DFT results

With SCAN, we obtain for the (010) surface of Ga2AlPAs2 (Cm) (5.9 Å film) a conduction band minimum below the vacuum level of 4.91 eV.
With PBEsol, we obtain for a (010) film of WMo (about 9 Å thick ({110} on the underlying cubic axes), with Ta for the outermost Mo) a work function of 4.86 eV.
With GFN1-xTB (tight binding), we obtain for Ge a bulk modulus K of 70 GPa. Experimentally, it has a bulk modulus of 75 GPa (diamond, single crystal, adiabatic).
Calculations on LaPd2Zn (P63/mmc) with MACE-MPA-0 (machine-learned potential) (remark: without LO-TO splitting) yield a highest Γ-point phonon frequency of 165 cm⁻¹.
With PBEsol, we obtain for the (100) facet of NbSiAs (P4/nmm, #129) (8.7 Å film) a work function of 4.60 eV.
Calculations on CoAg₂Cu (Ama2, #40) with EAM (force field) yield a volume per atom of 14.6 Å3/atom.
Calculations on antimony at the magnesium position (site 2 of 3) in Mg₃Cd₃SeTe₅ (P3m1, #156) (1 in 9) with WC (remark: doubtful: the moment doesn't fit the electron count, so bands are partly filled on this k-mesh) yield a calculated largest energy gap near the Fermi level of 0.703 eV and a calculated HOMO-LUMO gap of 0.000 eV.
With PBE, we obtain for a (110) film of InAs (about 13 Å thick, with N for the outermost As) an avg. NN distance rNN of 2.434 Å, a vertical distance between the top and bottom atoms of 9.624 Å and a substituent–host NN distance in the slab of 2.144 Å.
With PBE, we obtain for Hf₃Ge₃N₈ (Imm2, #44) (remark: doubtful: it includes the strain energy of another functional's geometry) a ΔHf of -0.66 eV/atom.
Calculations on the (100) facet of Cr₂PAs (Pmn2₁, #31) (7.8 Å film) with PBE (remark: doubtful) yield a density of states within about 0.2 eV of the Fermi energy of 1.116 states/eV per atom.
Calculations on NaLi₅Cl₄Br₂ (C2/m, #12) with LDA yield an orientationally averaged effective hole mass (harmonic average) of 1.039 m0 and a mixing enthalpy with respect to Immm Li₃Cl₂Br and Immm Na₃Cl₂Br of 8.918 meV atom⁻¹.
With LDA, we obtain for the (110) facet of L10 FePt (P4/mmm, #123) (9.5 Å film) (remark: doubtful: it includes the strain energy of another functional's geometry) a specific surface energy of 2.78 J/m².
Calculations on a sheet of MoW3S8 with PET-OMat-S+D3(BJ) (machine-learned potential) (remark: doubtful: the cell and its end members may not have kept one structure) yield a ΔE_mix vs. isostructural 2D MoS₂ and 2D WS₂ of -0.531 meV atom⁻¹.
With Stillinger-Weber (force field), we obtain for Cd₂HgS₃ (P3m1, #156) an arithmetic mean of the Voigt and Reuss shear moduli of 34.89 GPa, an E_VRH of 88.46 GPa, an elastic stiffness c11 of 113.5 GPa, an elastic stiffness c12 of 39.51 GPa, an elastic stiffness c13 of 36.88 GPa and an elastic stiffness c33 of 117.8 GPa.
With r2SCAN+D3(BJ), we obtain for iodine at the selenium position (site 1 of 3) in In₃GaSe₃S (P3m1, #156) (1 in 12) (remark: doubtful: it includes the strain energy of another functional's geometry) a substitution energy of 1.32 eV.
With r2SCAN, we obtain for the (101) surface of theta-Al2Cu (I4/mcm) (9.4 Å film) a specific surface energy of 1.24 J/m².
With MS2, we obtain for the (001) facet of stolzite (PbWO₄) (11.9 Å film) an IP of 7.16 eV.
Calculations on Sb substituting for W in WMoN2 (P63/mmc) (25% Sb) with PBE yield a density of states within about 0.4 eV of the Fermi energy of 0.379 states/eV per atom.
With LDA, we obtain for the (11-20) surface of HgZnSe2 (P3m1) (8.3 Å film) an IP of 5.87 eV.
Calculations on a film, in (110) orientation, of NiAl (about 12 Å thick) with r2SCAN yield a work function of 4.86 eV.
Calculations on gallium at the zinc position (site 1 of 3) in Hg₂Zn₃S₂Te₃ (Cm, #8) (1 in 9) with PBEsol yield a substitution energy of 0.81 eV.
With MACE-MPA-0 (machine-learned potential), we obtain for a neutral sodium vacancy defect (3-fold site) in anticotunnite Na₂S (24-atom cell, S-rich) an E_f of 0.36 eV.
Calculations on Zn₄SeS₃ (P4̄3m, #215) with HSE06@PBE yield a calculated largest energy gap near the Fermi level of 3.028 eV and a calculated HOMO-LUMO gap of 3.028 eV.
Calculations on a neutral zinc-on-mercury antisite in HgZnS₂ (R3m, #160) (28-atom cell, from the pure elements) with PET-OMat-S (machine-learned potential) yield an E_f of -1.49 eV.
With PBEsol, we obtain for the (110) facet of Ni₂AuSn (Fm3̄m, #225) (8.6 Å film) a specific surface energy of 1.25 J/m².
With SCAN, we obtain for cubic BaZrO₃ (Pm3̄m, #221) a volume per atom of 14.8 Å3/atom. When it is measured, the volume is 14.73 Å³/atom (diffraction).
Calculations on CdZn4S4Se (R3m) with Stillinger-Weber (force field) yield an elastic stiffness c44 of 30.60 GPa, a Hill-averaged Poisson ratio of 0.316, a polycrystalline longitudinal elastic wave velocity vl of 5.285 km/s, a transverse sound velocity vt of the polycrystalline aggregate of 2.739 km/s and a ΘD (elastic) of 328.8 K.
Calculations on the (111) facet of Mg₂OsH₆ (Fm3̄m, #225) (15.3 Å film) with PBEsol yield a calculated bandgap of 3.21 eV.
With PBEsol, we obtain for a 2D sheet of BiSb₅Se₉ (remark: doubtful: the cell and its end members may not have kept one structure) a ΔE_mix vs. isostructural 2D Bi₂Se₃ and 2D Sb₂Se₃ of -0.235 meV atom⁻¹.
Calculations on the (112̄0) facet of GeSi₃ (R3m, #160) (3.9 Å film, hydrogen-capped) with HSE06@PBE yield a calculated minimum vertical band gap of 2.852 eV.
With PBE, we obtain for a 2D sheet of Mo₂SeSTe₂ (remark: doubtful: the cell and its end members may not have kept one structure) a ΔE_mix vs. isostructural 2D MoSTe and 2D MoSeTe of -2.750 meV atom⁻¹.
Calculations on a neutral lead vacancy defect (site 2 of 2) in PbSiGe₂ (P1, #1) (32-atom cell, from the pure elements) with PET-OMAD-S (machine-learned potential) yield an E_f of 1.36 eV.